{"formula": "Lu2TeO6", "sg": "No. 13", "xc": "r2SCAN", "calculated band gap [eV]": 2.97}
{"formula": "vacancy-ordered double perovskite Cs2PdI6", "xc": "HSE06", "calculated direct gap Eg^dir [eV]": 0.74}
{"formula": "intermetallic Mn3Al5", "sg": "No. 139", "case": "double counting: fixed, kelvin: 600", "xc": "PBEsol+DMFT at 600 K with a fixed double counting, paramagnetic", "band gap of the paramagnetic state from DMFT [eV]": 0.0, "largest long-lived local moment along one axis in paramagnetic DMFT [Bohr magnetons]": 2.4, "largest instantaneous local magnetic moment along one axis from DMFT [Bohr magnetons]": 2.89}
{"formula": "LiMo2O5(AsO4)", "sg": "No. 59", "xc": "r2SCANh", "cell volume per atom [A^3/atom]": 14.1, "experiment": "volume 14.20 Å³/atom (298 K, diffraction)"}